Computed values

r2SCAN+rVV10 gives cubic yttrium copper antimonide (Y$_3$Cu$_3$Sb$_4$) [I$\bar{4}$3d] (temperature: 300) a largest principal value of the r2SCAN BTE lattice thermal conductivity tensor at 300 K of 2.82 W/m-K, a Tr(κ$_L$)/3 of the isotopically pure material at 300 K (BTE, r2SCAN functional) of 2.92 W/m-K, a fractional four-phonon contribution to the inverse lifetime of heat-carrying phonons at 300 K from Boltzmann transport theory at the r2SCAN level of 5.7 %, a phonon MFP at 50% of cumulative κ$_L$ at 300 K from the Boltzmann transport equation with r2SCAN of 26.8 nm, an aa component of the lattice thermal conductivity tensor at 300 K (BTE with r2SCAN force constants) of 2.82 W/m-K and a component of the lattice thermal conductivity tensor along b at 300 K (DFT-r2SCAN, BTE) of 2.82 W/m-K. In the lab, Y3Cu3Sb4 (I-43d) shows a thermal conductivity of 3.8 W/(m K) (300 K, less the electrons' part).
r2SCAN+rVV10 predicts that SnGe2As3 [C2/m] (temperature: 300) has a largest principal value of the r2SCAN BTE lattice thermal conductivity tensor at 300 K of 20.96 W/m-K, a Tr(κ$_L$)/3 of the isotopically pure material at 300 K (BTE, r2SCAN functional) of 11.24 W/m-K, a fractional four-phonon contribution to the inverse lifetime of heat-carrying phonons at 300 K from Boltzmann transport theory at the r2SCAN level of 7.0 %, a phonon MFP at 50% of cumulative κ$_L$ at 300 K from the Boltzmann transport equation with r2SCAN of 86.6 nm, an aa component of the lattice thermal conductivity tensor at 300 K (BTE with r2SCAN force constants) of 4.13 W/m-K and a component of the lattice thermal conductivity tensor along b at 300 K (DFT-r2SCAN, BTE) of 20.96 W/m-K.